When Hf3N4Zr2 (C2/m) is calculated with r²SCAN, the volume is 13 Å³/atom.
We ran r²SCAN on MnSbTi (P4/nmm) and found that its volume is 18 Å³/atom.
We ran r²SCAN+U on Mn2O4Zn (Fddd) and found that its volume is 11 Å³/atom. In the lab, Mn2O4Zn (I41/amd) shows a volume of 10.80 Å³/atom (diffraction).
When RhTa4V3 (P4/mmm) is calculated with r²SCAN, the volume is 16 Å³/atom.